How well do first-principles methods describe CsSb2F7 (C2/c)?

### Volume
| source | value | notes |
|---|---|---|
| PBE | 20.41 Å³/atom | calculated |
| r2SCAN | 18.31 Å³/atom | calculated |
| r2SCAN+rVV10 | 17.35 Å³/atom | calculated |
| measured | 18.57 Å³/atom | diffraction |